Calculated properties

Ag3RbTe2 in P-3m1, no. 164, +0.8% biaxial strain in the (0001) plane / rMS-RPBEl / mean atomic volume: 41.1 A^3/atom; vs lab value: unstrained Ag3RbTe2 (C2/m): volume 28.47 Å³/atom (diffraction)
BrCs2IO8 in I-4m2, no. 119 / DFT-LDA / mean atomic volume: 19.6 A^3/atom
gamma-InSe / r2SCAN+D4 / mean atomic volume: 29.8 A^3/atom
Ti4Pt3NiGe4 in R3m / r²SCAN / mean atomic volume: 16.9 A^3/atom